Formula & Symmetry & System & Functional & Remark & Result & experimental value \\
\hline
C40 CrSi2 & P6222 & Bi substituting for Si, 1 in 18 & DD-r²SCANH & - & theoretical largest gap near EF 0.201 eV; total magnetic moment per cell 1 Bohr magnetons; largest local magnetic moment (spin contribution) 0.401 Bohr magnetons & undoped CrSi2 (P6222): band gap 0.36 eV (single crystal, indirect, optical) \\
Cd₅PbS₃Se₃ & Cm & - & GW (G₀W₀@r²SCAN) & - & theoretical largest gap near EF 1.805 eV; theoretical gap between the highest occupied and lowest unoccupied levels 1.805 eV & - \\
Ba₄SbBiO & I4mm & - & PBEsol & - & theoretical largest gap near EF 0.514 eV; theoretical gap between the highest occupied and lowest unoccupied levels 0.514 eV & - \\
InS & Pnnm & Te substituting for In, 1 in 16 & r2SCAN & - & theoretical largest gap near EF 1.157 eV; theoretical gap between the highest occupied and lowest unoccupied levels 0.000 eV & undoped InS (orthorhombic, Pnnm): band gap 2.07 eV (4.2 K) \\
MgB₄ & Pnma & Cu_Mg, 1 in 8 & r²SCAN+D4 & - & theoretical largest gap near EF 0.295 eV; theoretical gap between the highest occupied and lowest unoccupied levels 0.000 eV & - \\
K5AuCl4 & C2/m & - & PBEsol & - & theoretical largest gap near EF 3.405 eV; theoretical gap between the highest occupied and lowest unoccupied levels 3.405 eV & - \\
Ag2SnSeTe2 & Cm & Cu substituting for Ag, 1 in 12 & HSE06 & - & theoretical largest gap near EF 0.442 eV; theoretical gap between the highest occupied and lowest unoccupied levels 0.442 eV & - \\
MgCa₃O₄ & Pmmm & Mgᵢ×, 32-atom cell & PBEsol & - & theoretical largest gap near EF 3.012 eV; theoretical gap between the highest occupied and lowest unoccupied levels 0.055 eV & - \\
Ga₄As₃Bi & P4̄3m & Sn_Bi, 1 in 4 & HSE06 & - & theoretical largest gap near EF 0.234 eV; theoretical gap between the highest occupied and lowest unoccupied levels 0.000 eV & - \\
La₂LiO₃H & Immm & - & HSE06 & - & theoretical largest gap near EF 3.152 eV; theoretical gap between the highest occupied and lowest unoccupied levels 3.152 eV & - \\
AlY₄SiNO₈ & P2₁/c & - & mBJ & - & theoretical largest gap near EF 5.719 eV; theoretical gap between the highest occupied and lowest unoccupied levels 5.719 eV & band gap 4.56 eV (powder, 295 K, diffuse reflectance) \\
CoNaCs₂F₆ & R3̄m & - & r²SCAN0 & doubtful & theoretical largest gap near EF 5.274 eV & - \\
Sc₂Ba₂O₅ & Pbam & S_O (site 2 of 3), 1 in 20 & HSE06 & - & theoretical largest gap near EF 3.653 eV; theoretical gap between the highest occupied and lowest unoccupied levels 3.653 eV & - \\
AgBS₂ & R3c & Sb_S (4-fold site), 1 in 12 & HSE06 & - & theoretical largest gap near EF 1.642 eV; theoretical gap between the highest occupied and lowest unoccupied levels 0.000 eV & - \\
O1-NiO₂ & - & Br_O, 5.56% Br & HSE06+D3(BJ) & - & theoretical largest gap near EF 1.177 eV; theoretical gap between the highest occupied and lowest unoccupied levels 0.000 eV; total magnetic moment per cell 1 Bohr magnetons; largest local magnetic moment (spin contribution) 0.461 Bohr magnetons & - \\
Zn₃MgSeTe₃ & Cm & Mg_Zn× (next to 1 Se and 3 Te), 32-atom cell & PBEsol & - & theoretical largest gap near EF 1.026 eV; theoretical gap between the highest occupied and lowest unoccupied levels 1.026 eV & - \\